PdRb2F6 (space group P-3m1), in the K2PdF6 lattice by vdW-DF2 -> calculated electronic band gap 1.83 eV
Cd5HgS2Te4 (space group P3m1) by HSE06 hybrid DFT -> calculated electronic band gap 0.74 eV
Sn6Cu3NiCo2 (space group R-3), at p = 4 GPa by HSE06 hybrid DFT -> calculated electronic band gap 0.00 eV
SnHf2Se6 (space group P-3m1) by PBE0 -> calculated electronic band gap 1.73 eV
PdCuP (space group F-43m) by HSE12s -> calculated electronic band gap 0.00 eV
double perovskite BiErBa2O6, in the Ba2ErSbO6 lattice by r2SCAN meta-GGA -> calculated electronic band gap 0.00 eV
Zn3PI3 (space group Pm) by HSE06 hybrid DFT -> calculated electronic band gap 3.03 eV
half-Heusler SnCoTa by DFT-LDA -> calculated electronic band gap 1.09 eV
W2ZrS5Se (space group Cm) by rVV10 -> calculated electronic band gap 0.00 eV
zinc-blende SiGe (space group F-43m) by vdW-DF-cx -> calculated electronic band gap 0.63 eV; vs measured: Si0.5Ge0.5 (alloy, amorphous): optical gap = 1.43 eV (film, hydrogenated a-Si,Ge:H, about 50 at.% Ge, magnetron sputtered, Tauc plot)
cadmium(II) chloride (space group P42/mnm) by GGA-PBEsol -> calculated electronic band gap 2.44 eV; vs measured: CdCl2 (R-3m): band gap = 6.4 eV (single crystal, near-normal-incidence reflectance)
PbHgSe2 (space group P-4m2) by HSE06 hybrid DFT -> calculated electronic band gap 0.76 eV
AuZnKSe2 (space group Cmme) by evGW@r²SCAN -> calculated electronic band gap 2.68 eV
Zn2CdTe3 (space group Cc), -0.75% (001) biaxial strain by GLLB-SC -> calculated electronic band gap 1.70 eV
GaMn (space group P213), in the MnSi lattice by GGA-PBEsol -> calculated electronic band gap 0.00 eV
AgW5 (space group Cmmm), +1% (001) biaxial strain by HISS -> calculated electronic band gap 0.00 eV
GaFe3Si2 (space group P6/mmm), +1.6% biaxial strain in (0001), no Poisson relaxation by HSE06 hybrid DFT -> calculated electronic band gap 0.00 eV
Al5N4As (space group I-4m2) by N12 -> calculated electronic band gap 0.00 eV
AlTiSe (space group P4/nmm), in the ZrAlSe lattice by HSE06 hybrid DFT -> calculated electronic band gap 0.00 eV
wurtzite-stannite CdCu2SiS4, -1.5% axial strain in the [010] direction by GW (G₀W₀@r²SCAN) (remark: doubtful: the differences between the cells may be largely numerical noise or rounding) -> calculated electronic band gap 1.88 eV; vs measured: unstrained CdCu2SiS4 (wurtz-stannite, Pmn21): band gap = 2.45 eV (300 K, indirect)
ZnCd2BeS4 (space group R3m), -1.2% axial strain in the [11-20] direction by r2SCAN meta-GGA -> calculated electronic band gap 1.97 eV
Al2InPAs2 (space group I-4m2), at p = 2 GPa by MGGAC -> calculated electronic band gap 2.08 eV
HfMg2O4 (space group C2/m), -2.25% (100) biaxial strain by r2SCAN meta-GGA -> calculated electronic band gap 4.57 eV
ZnAsS3 (space group C2/m), +1.5% biaxial strain in the (001) plane, other dimensions held by HSE06+D3 -> calculated electronic band gap 2.60 eV